Simulation summary

Crystal & Space group & Case & Theory & Remark & Result & lab value \\
\hline
Sn$_{4}$Mn$_{4}$YLa$_{2}$ & No. 71 & at 6 GPa & v2-sregTM & not the ground state & net magnetic moment 1.38 μB/atom & - \\
Pd$_{2}$TeSeO$_{6}$ & No. 8 & - & hybrid DFT (HSE06) & - & theoretical band gap 2.57 eV & - \\
Ag$_{3}$Ni & No. 129 & on the lattice of NiPt3 & DFT-PBEsol & - & theoretical band gap 0.00 eV & - \\
YKSe$_{2}$ & No. 166 & - & evGW0@r²SCAN & - & theoretical smallest direct gap 4.497 eV & - \\
BiInS$_{2}$ & No. 12 & at 6 GPa & DFT (r2SCAN) & - & theoretical band gap 0.00 eV & - \\
Pb$_{3}$Au$_{2}$ & No. 194 & +0.5% biaxial strain in the (0001) plane & LAK & - & theoretical band gap 0.00 eV & - \\
Cs2UO4 & I4/mmm & - & r²SCAN+D4 & - & static dielectric constant 11.8 & - \\
In$_{2}$B$_{4}$N$_{5}$P & No. 156 & - & SCAN & doubtful: it includes the strain energy of another functional's geometry & formation energy -0.23 eV/atom & - \\
AlCo$_{2}$Mn & No. 123 & - & DFT (r2SCAN) & - & formation energy -0.36 eV/atom & AlCo2Mn (alloy, Pm-3m): formation enthalpy -110.4 kJ/mol, or -0.2861 eV/atom (298 K, high-temperature direct synthesis calorimetry) \\
GaFe$_{2}$Ti & No. 225 & +1.5% biaxial strain in the (001) plane & MS1 & doubtful: the cells may differ in a second way, such as a distortion that only some of them made, so their differences needn't come from the stated change & density of states within about 0.2 eV of the Fermi level 0.276 states/eV per atom & - \\
Si$_{5}$CSn$_{4}$ & No. 160 & +1% biaxial strain in the (11-20) plane & DFT (r2SCAN) & - & lattice constant c 50.36 Å; density 4.372 g/cm³; mean distance to the nearest neighbour 2.416 Å; shortest distance from Sn to its first shell of neighbours 2.221 Å; longest distance from Sn to its first shell of neighbours 2.629 Å; strain normal to the (11-20) plane -0.570 % & - \\
SnHfS$_{2}$Te$_{2}$ & No. 74 & +1.2% biaxial strain in the (001) plane & DFT (r2SCAN) & - & density of states within about 0.4 eV of the Fermi level 0.262 states/eV per atom; energy relative to the unstrained cell 1.146 meV/atom; mean in-plane stress, positive in tension 0.574 GPa & - \\
ZnHg$_{2}$Sb$_{2}$ & No. 156 & - & hybrid DFT (HSE06) & - & density of states within about 0.2 eV of the Fermi level 0.310 states/eV per atom & - \\
ZrHf$_{4}$Se$_{10}$ & - & nanosheet, +0.75% biaxial strain in its plane & DFT (r2SCAN) & doubtful: the result may have an error that comes from the set-up or the analysis & mean electron effective mass 0.40 m_e & - \\
AlIrNbLi & No. 216 & - & DFT (r2SCAN) & doubtful: the gap is so narrow that the bands may be inverted & mean electron effective mass 0.26 m_e & - \\
Fr$_{3}$HCl$_{2}$ & No. 164 & - & r²SCAN+SOC & - & mean electron effective mass 0.44 m_e & - \\
VNbCaO$_{6}$ & No. 8 & +1.5% shear strain between [010] and [100] & DFT (r2SCAN) & doubtful & mean electron effective mass 2.51 m_e & - \\
Ga$_{2}$Ir$_{3}$Sr & No. 191 & - & PET-OMAD-S (machine-learned potential) & - & bulk modulus 164 GPa & - \\
Zn$_{10}$Au$_{3}$AgMg$_{2}$ & No. 8 & - & DFT (r2SCAN) & - & volume 16.0 Å³/atom & - \\
eta-Sn$_{4}$Au & No. 68 & - & HSE03 & - & theoretical band gap 0.00 eV & - \\
C$_{26}$H$_{34}$N$_{4}$ & No. 2 & at 2 GPa & rVV10 & - & mean electron effective mass 1.77 m_e & - \\
PdBi$_{2}$BaO$_{5}$ & No. 127 & - & rSCAN & - & median energy of the optical transitions 4.923 eV & - \\
Ba$_{2}$SiSe$_{2}$S$_{2}$ & No. 11 & - & DFT (r2SCAN) & - & mean electron effective mass 0.58 m_e & - \\
Ni$_{2}$Nb$_{3}$ & No. 194 & - & hybrid DFT (HSE06) & - & lowest optical phonon at the zone centre (negative if imaginary) 75.21 cm⁻¹ & - \\
Mg$_{6}$S$_{5}$Se & No. 21 & - & DFT (r2SCAN) & - & formation energy -1.63 eV/atom & - \\
C$_{16}$H$_{24}$Cl$_{2}$N$_{2}$O$_{4}$ & No. 2 & +2% biaxial strain in the (001) plane & HSE06+D3 & - & lattice constant a 5.307 Å; lattice constant b 8.905 Å; density 1.479 g/cm³; mean distance to the nearest neighbour 1.150 Å; shortest distance from O to its first shell of neighbours 1.242 Å; longest distance from O to its first shell of neighbours 1.254 Å & C16H24Cl2N2O4 (P-1): a = 5.124, b = 8.706, c = 10.451 Å (on the paper's own axes) \\
Rh2GeAs & Pmc21 & - & WC & doubtful: it includes the strain energy of another functional's geometry & formation energy -0.53 eV/atom & - \\
monoclinic Cu1 Hg1 Sc1 Te3 & Cm, No. 8 & - & DFT-PBEsol & doubtful & static dielectric constant 16.7 & - \\
Ge$_{3}$S$_{2}$Te$_{4}$ & No. 156 & - & r²SCAN+D3(BJ) & - & formation energy 0.02 eV/atom & - \\
Mg$_{2}$Hg$_{2}$SeTe$_{3}$ & No. 156 & - & DFT (r2SCAN) & - & density 5.705 g/cm³; mean distance to the nearest neighbour 2.756 Å; lattice constant a 4.545 Å; lattice constant c 14.83 Å; mean distance from the Mg site to its 4 nearest neighbours 2.788 Å & - \\
CuCsGeF$_{6}$ & No. 149 & - & DFT (r2SCAN) & - & mean electron effective mass 0.63 m_e & - \\
CO$_{2}$ phase III & - & at 0.5 GPa & HSE06+D3 & - & theoretical smallest direct gap 8.863 eV; hole mass (harmonic mean over directions) 2.775 m_e & - \\